Simulation summary

- tetragonal FePt₂Ni₅ (#123), +0.75% (001) biaxial strain: DFT-PBEsol magnetization M 0.84 Bohr magnetons per atom
- cubic Cd₂Ge (#225): DFT (LDA) elastic stiffness coefficient c44 12.21 GPa, νH 0.422, vL (polycrystal) 3.219 km/s, transverse sound velocity vt of the polycrystalline aggregate 1.185 km/s, θD^el 142.9 K
- rhombohedral In₄GaAs₅ (#160): r2SCAN+rVV10 (remark: doubtful: so small a gap may close between the k-points) calculated energy band gap 0.04 eV; vs measured: In0.8Ga0.2As (alloy, zinc blende, F-43m): band gap = 0.55 eV (film, 77 K, photoluminescence)
- orthorhombic HfZr₂TiO₈ (#21), uniaxially strained by -3% along [100], zero transverse strain: DFT-PBEsol E_strained − E_unstrained 10.91 meV/atom, stress along the uniaxial loading direction (positive for tension) -8.589 GPa
- hexagonal LaPt₂B (#180), +3% (0001) biaxial strain: PET-OMAD-S (machine-learned potential) volume per atom 17.6 Å3/atom; vs measured: unstrained LaPt2B (P6222): volume = 17.38 Å³/atom (diffraction)
- orthorhombic PtPb₄ (#68): DFT-PBEsol volumetric mass density 12.69 g cm⁻³, average nearest-neighbor distance ⟨dNN⟩ 2.877 angstrom, unit-cell parameter a 6.662 angstrom, unit-cell parameter b 12.09 angstrom, unit cell dimension c 6.657 angstrom, mean distance between the lead site and the 2 closest atoms 2.886 angstrom
- monoclinic ScTaCl₈ (#3), -1% (001) biaxial strain: optB88-vdW volume per atom 25.6 Å3/atom
- tetragonal Hf₂Ag (#139): DFT-PBE density of electronic states g(E) within roughly 0.2 eV on either side of the Fermi level 0.417 states/eV per atom, average band velocity magnitude at EF 4.607 10⁵ m/s
- monoclinic TaNbSe₅ (#10): rSCAN density of electronic states g(E) within roughly 0.4 eV on either side of the Fermi level 0.566 states/eV per atom
- orthorhombic Ba₃HfTi₂O₉ (#25), [010] axis strained uniaxially by -1.6%: SevenNet-0 (machine-learned potential) volume per atom 13.9 Å3/atom
- tetragonal CoPtAl₂ (#123): DFT-PBEsol formation energy -0.78 eV atom⁻¹
- trigonal Al₂PAs (#156): DFT-PBEsol volume per atom 21.7 Å3/atom
- monoclinic GeSiO₄ (#4), -3.6% (100) biaxial strain: PET-OMat-S (machine-learned potential) E_strained − E_unstrained 6.316 meV/atom, mean in-plane stress σ∥ (positive = tensile) -1.886 GPa
- wurtzite AgI, starting from the wurtzite structure: GFN1-xTB (tight binding) volume per atom 36.0 Å3/atom; vs measured: volume = 34.03 Å³/atom (diffraction)
- KMoS2 (P-1), -1% uniaxial strain along [100]: DFT-PBE calculated minimum direct band gap 0.877 eV
- rhombohedral La₃ScO₆ (#148), -1.5% (112̄0) biaxial strain: DFT-PBE E_strained − E_unstrained 4.588 meV/atom, mean in-plane stress σ∥ (positive = tensile) -2.865 GPa
- tetragonal RuNiCu (#107): DFT-PBE unit-cell parameter a 2.588 angstrom, unit cell dimension c 11.06 angstrom, volumetric mass density 10.01 g cm⁻³, average nearest-neighbor distance ⟨dNN⟩ 2.547 angstrom, minimum distance from Cu to its nearest neighbors 2.566 angstrom, longest center-to-vertex distance in the Cu coordination polyhedron 2.692 angstrom
- InGaS2 (P-6m2), on the lattice of InGaSe2: DFT (LDA) orientationally averaged effective hole mass (harmonic average) 0.602 m_e
- corundum-type Ga₂O₃, -1.6% (0001) biaxial strain: DFT-PBEsol unit-cell parameter a 4.926 angstrom, unit cell dimension c 13.63 angstrom, volumetric mass density 6.522 g cm⁻³, average nearest-neighbor distance ⟨dNN⟩ 1.916 angstrom, minimum distance from O to its nearest neighbors 1.916 angstrom, longest center-to-vertex distance in the O coordination polyhedron 2.067 angstrom; vs measured: unstrained Ga2O3 (corundum, R-3c): a = 4.982, c = 13.439 Å; unstrained Ga2O3 (α (corundum type), R-3c): density = 6.4762 g/cm³ (297 K, X-ray density)
- tetragonal Si₂CGe (#115), [100] axis strained uniaxially by -3%: DFT-PBEsol density of electronic states g(E) within roughly 0.2 eV on either side of the Fermi level 0.173 states/eV per atom, average band velocity magnitude at EF 7.358 10⁵ m/s
- rhombohedral Hf₅Al₂C₃ (#166): DFT-PBE unit-cell parameter a 3.283 angstrom, unit cell dimension c 51.12 angstrom, volumetric mass density 10.25 g cm⁻³, average nearest-neighbor distance ⟨dNN⟩ 2.411 angstrom, minimum distance from Hf to its nearest neighbors 2.230 angstrom, longest center-to-vertex distance in the Hf coordination polyhedron 2.349 angstrom
- tetragonal InBP₂ (#115), +1% (001) biaxial strain: PBE+D4 volume per atom 17.7 Å3/atom
- MnFePt6 (P4/mmm), +1.5% biaxial strain in the (100) plane, other dimensions held: DFT-PBEsol average nearest-neighbor distance ⟨dNN⟩ 2.743 angstrom, minimum distance from Mn to its nearest neighbors 2.753 angstrom, longest center-to-vertex distance in the Mn coordination polyhedron 2.791 angstrom
- W4S5Se3 (P3m1), -3% biaxial strain in the (0001) plane, other dimensions held: GFN1-xTB (tight binding) (remark: doubtful) orientationally averaged effective hole mass (harmonic average) 0.862 m_e